Simulation summary

K2NbOBr5 (P4mm) was studied in r2SCAN+rVV10, where its density ρ equals 3.93 g/cc, its energy relative to competing phases equals 117 meV per atom, its cohesive energy per atom equals 3.75 eV/atom and its density of states at the Fermi level equals 0.30 per eV per atom.

NaFeO$_{2}$ (Fd$\bar{3}$m) was studied in r2SCAN+U, where its m*$_{DOS}$,e equals 3.30 m_0, its minimum interband spacing to the next-higher band over near-edge electron states equals 0.11 eV, its lightest principal electron mass equals 2.44 m_0, its electron effective mass in the heaviest direction equals 2.44 m_0, its energy separation to the next conduction band at the CBM equals 0.17 eV and its DOS effective mass m$_{d}$* for holes equals 8.59 m_0.

CsYMgTe3 (Cmcm) (element: Cs) was studied in PBEsol, harmonic, where its PBEsol rms displacement of Cs along one axis at 298 K equals 0.182 Å.

Cs$_{2}$PdCl$_{4}$F (Cmmm) was studied in HSE06, where its calculated electronic band gap equals 1.49 eV.

Li$_{2}$Mg$_{2}$HfSe$_{5}$ (C2/m) was studied in r2SCAN, where its density ρ equals 5.16 g/cc, its energy relative to competing phases equals 43 meV per atom and its cohesive energy per atom equals 4.02 eV/atom.

BaGe$_{3}$Te$_{4}$ (R$\bar{3}$m) was studied in HSE06, where its calculated minimum vertical gap between the valence and conduction bands equals 1.24 eV.

Within crystal optics for second-harmonic generation (r2SCAN+rVV10's bands, shifted to HSE06's gap), SrGaCl$_{3}$ (R3c) (wavelength: 1550) is found to have a walk-off angle ρ for the best phase-matched direction at 1550 nm of 0.5 deg, a birefringence at 1550 nm of 0.022 and a shortest wavelength generated by phase-matched frequency doubling of 722 nm.

Within r2SCAN, VMoB3 (Cmcm) is found to have a calculated electronic band gap of 0.00 eV.

Within HSE06, AuSiP (P6$_{3}$mc) is found to have an ion-clamped dielectric constant of 11.10, a lowest optical phonon frequency at Γ of 54 cm⁻¹ and a max. Gamma-point phonon frequency (incl. LO/TO splitting) of 567 cm⁻¹.

NaCaVO4 (P21) (no spin) was studied in r2SCAN, where its volume per atom equals 14.9 Å³ per atom. Experiment gives NaCaVO4 (Cmcm) a volume of 13.80 Å³/atom (diffraction).

Cu$_{2}$ZrSeI$_{4}$ (I4) was studied in HSE06, where its calculated minimum vertical gap between the valence and conduction bands equals 1.93 eV.

Within r2SCAN, TlCu3Se2 (C2/m) is found to have a formation energy per atom of -0.24 eV/atom.

Within r2SCAN, Zr$_{4}$P$_{3}$Te (P6$_{3}$/mmc) is found to have a density ρ of 6.08 g/cc, an energy relative to competing phases of 37 meV per atom, a cohesive energy per atom of 5.83 eV/atom and a density of states at the Fermi level of 0.34 per eV per atom.

Fe$_{3}$Al$_{2}$Ge$_{3}$ (P$\bar{1}$) was studied in r2SCAN, where its volume per atom equals 13.3 Å³ per atom.

YSbO$_{4}$ (P2/c) was studied in a calculation of effective masses (r2SCAN on HSE06's structure, without spin-orbit coupling), where its energy separation between the VBM and the opposite-spin valence band edge equals 0.00 eV.

MoCoP (Pnma) was studied in r2SCAN, from the Fermi surface, where its ⟨ħω_p⟩ equals 2.26 eV.